GGA-PBE predicts that ZrTaC2 (Pmm2) (-1% biaxial strain in the (010) plane) has a d_max from Ta to its first coordination shell of 2.284 Å and a strain along the (010) plane normal of 0.559 %.

When MgS (Fm-3m) is measured, the volume is 17.61 Å³/atom (diffraction). GGA-PBE predicts that magnesium monosulfide (MgS) (P6_3mc, no. 186) has a volume of 23.1 Å3/atom.

AM05 gives Ag2Cu3NiSn2 (R3m, no. 160) (remark: doubtful: it includes the strain energy of another functional's geometry) a formation energy from the elements of 0.10 eV/atom.

PET-MAD-S 1.6 (machine-learned potential) gives ordered In0.25Ga0.75As0.5Sb0.5 (P3m1, no. 156) (+2.4% (0001) biaxial strain) (remark: without LO-TO splitting) a highest Γ-point phonon frequency of 248 cm-1.